Formula & Space group & Case & Functional & Remark & Result & measured \\
\hline
Ba2AuO2F & R-3m, No. 166 & - & PBEsol & - & C33 43.15 GPa; C44 11.14 GPa; Hill-averaged Poisson ratio 0.392; longitudinal wave speed cL in a polycrystal 3.064 km/s; speed of sound (shear waves, polycrystal) 1.290 km/s; θD from the mean sound velocity 155.3 K & - \\
Ba2Ca4TiO8 & I4/mmm, No. 139 & lattice parameters set to Ba2Sr4TiO8 values & HSE06+BSE & - & ground-state direct-exciton binding energy 1.108 eV; reflectance R at λ = 589 nm 11.78 %; refractive index at 589 nm 2.046 & - \\
ordered Ag4Al1.5Ga1.5 & Pm, No. 6 & Pm site ordering, fraction of unlike pairs = 29% & HSE12s & - & density of states within about 0.4 eV of the Fermi energy 0.240 states/eV per atom & - \\
HgGa4P4Te & R3m, No. 160 & - & HSE06 & - & calculated bandgap 0.37 eV & - \\
MoSi4C5 & R3m & -0.5% biaxial strain in the (0001) plane & r2SCAN & - & density of states within about 0.2 eV of the Fermi energy 0.135 states/eV per atom; strain energy Es 1.049 meV per atom; avg. in-plane stress (+ = tension) -2.962 GPa & - \\
RbRaF6 & Pm-3, No. 200 & - & r2SCAN & - & unit-cell parameter a 5.190 Å; crystallographic density Dx 5.055 g cm⁻³; mean nearest-neighbour distance 2.257 Å & - \\
Ba2Sc3GaO8 & P3, No. 143 & - & MACE-MPA-0+D3(BJ) (machine-learned potential) & - & atomic volume 17.9 Å3/atom & - \\
CaAuMg3 & I4mm, No. 107 & - & SOGGA & - & atomic volume 24.2 Å3/atom & - \\
CdAlAsTe & R3m, No. 160 & - & SevenNet-l3i5 (machine-learned potential) & - & E_f -0.38 eV per atom & - \\
Y3ZrRh4 & P4/mmm & +2% biaxial strain in the (001) plane, other dimensions held & r2SCAN & doubtful: the k-mesh, or the interpolation on it, may be too coarse & density of states within about 0.2 eV of the Fermi energy 0.543 states/eV per atom & - \\
Co2ZrSi2 & I4/mmm & -2% uniaxial strain along [100] & PBEsol & - & atomic volume 13.0 Å3/atom & - \\
Ir2CoAl3 & P4/mmm, No. 123 & - & MACE-MPA-0 (machine-learned potential) & - & lowest optical phonon frequency at Γ (imaginary shown as negative) 87.94 cm^-1 & - \\
WNbS4 & P-6m2, No. 187 & - & r2SCAN+D3(BJ) & - & atomic volume 18.6 Å3/atom & - \\
Ca2ZnNSb & P21/m & -0.5% biaxial strain in the (100) plane & PET-OMAD-S (machine-learned potential) & - & atomic volume 21.1 Å3/atom & - \\
NbRu5Al4 & P4/mmm & - & PET-OMat-S (machine-learned potential) & - & bulk modulus 200 GPa & - \\
Gd6TaO12 & R-3 & - & r2SCAN & - & density of states within about 0.4 eV of the Fermi energy 0.226 states/eV per atom; near-EF spin polarization 95.30 %; max. atomic spin moment ms 6.725 μB & - \\
CuSiPS & R3m, No. 160 & lattice parameters set to CuSiAsS values & HSE06 & - & calculated bandgap 1.10 eV & - \\
Pb7S5Se2 & C2/m & +1.5% biaxial strain in the (001) plane & PBEsol & - & atomic volume 26.9 Å3/atom & - \\
ZrV2C2 & R-3m, No. 166 & - & BEEF-vdW & - & atomic volume 11.9 Å3/atom & - \\
FePd6Ni & P4/mmm & - & TM & - & calculated bandgap 0.00 eV & - \\
Zr2Ti2Ge3 & C2/m & - & PET-OMat-S (machine-learned potential) & - & G_Hill 19.56 GPa; Hill-averaged Young's modulus 52.26 GPa; Hill-averaged Poisson ratio 0.336; longitudinal wave speed cL in a polycrystal 3.693 km/s; speed of sound (shear waves, polycrystal) 1.835 km/s; θD from the mean sound velocity 224.9 K & - \\
ZrPtGe & Pnma, No. 62 & +1% biaxial strain parallel to (001) & r2SCAN & - & density of states within about 0.4 eV of the Fermi energy 0.252 states/eV per atom; strain energy Es 3.089 meV per atom; avg. in-plane stress (+ = tension) 2.972 GPa & - \\
La3B2C2N2 & C2/m & +1% biaxial strain in the (100) plane, other dimensions held & rMS-RPBEl & - & density of states within about 0.2 eV of the Fermi energy 0.227 states/eV per atom & - \\
U3Si & I4/mmm & - & PBEsol+SOC & - & E_f -0.25 eV per atom & U3Si (I4/mcm): formation enthalpy = -22 kcal/mol (298 K) \\
Ca2B2SiO7 & P-421m & - & r2SCAN & - & unit-cell parameter a 7.114 Å; lattice parameter c 4.818 Å; crystallographic density Dx 3.294 g cm⁻³; mean nearest-neighbour distance 1.637 Å & a = 7.125, c = 4.818 Å (diffraction) \\
Ga4N2PSb & Cm, No. 8 & - & PET-OMat-S (machine-learned potential) & doubtful: it includes the strain energy of another functional's geometry & E_f 0.17 eV per atom & - \\
Rb2CuAuCl2Br4 & I4/mmm & - & PBE0 & - & calculated Eg (direct) 1.794 eV & - \\
BaPt3Cu2 & P6/mmm, No. 191 & - & PET-OMAD-S (machine-learned potential) & - & G_Hill 59.83 GPa; Hill-averaged Young's modulus 156.0 GPa; C11 211.1 GPa; C12 90.53 GPa; C13 91.36 GPa; C33 225.0 GPa & - \\
C15H15N3O2 & P-1, No. 2 & at 2 GPa & vdW-DF2 & - & atomic volume 8.5 Å3/atom & C15H15N3O2 (P-1) at ambient pressure: volume = 9.46 Å³/atom (120 K, diffraction) \\
CaZrN2 & R-3m, No. 166 & - & AM05 & - & atomic volume 13.0 Å3/atom & - \\
ordered Mg0.25Cd0.25Hg0.5Se & Pmm2, No. 25 & - & r2SCAN & - & electron effective mass 0.07 m₀ & - \\
paramelaconite (Cu4O3) & - & +0.75% axial strain in the [100] direction & r2SCAN & - & density of states within about 0.4 eV of the Fermi energy 0.176 states/eV per atom; near-EF spin polarization -7.24 %; max. atomic spin moment ms 0.626 μB; strain energy Es 0.288 meV per atom; axial stress under uniaxial loading (tensile positive) 1.009 GPa & Cu4O3 (I41/amd): ordered moment = 0.46 μB (for Cu, on Cu²⁺, the only magnetic site, by neutron diffraction, on a natural single crystal) \\